First-principles data

formula	symmetry	case	method	remark	volume [Å³/atom]	experimental value
SnMgS2	P4mm	-	rev-vdW-DF2	doubtful	24.5	-
SnSiGe2	R3m	-2% biaxial strain parallel to (0001)	PBEsol	-	24.0	-
zabuyelite (Li2CO3)	C2/c	-	PBEsol	-	9.7	volume 9.74 Å³/atom (diffraction)
NbW2VS8	Pmm2	+1.5% biaxial strain parallel to (010)	PBE+D3(BJ)	-	17.9	-
cubic TiSrO3	-	under 3 GPa	PET-OMat-S (machine-learned potential)	-	12.1	TiSrO3 (Pm-3m) at ambient pressure: volume 11.85 Å³/atom (diffraction)
half-Heusler ScPtSb	F-43m	-	PBE	-	21.8	-
SnPbS2	Pmm2	-	PBE	-	26.4	-
Ru2CaSrO6	Imm2	-	PBE	doubtful	12.2	-
C40 NbSi2	-	-	r2SCAN	-	14.5	volume 14.60 Å³/atom (diffraction)
Ni3HgC	Pm-3m	-	PET-OMat-S (machine-learned potential)	-	11.6	-
half-Heusler NiHfSi	-	+3% biaxial strain parallel to (001)	PBEsol	-	16.2	-
spinel CoNi2O4	Fd-3m	-	r2SCAN	-	9.7	-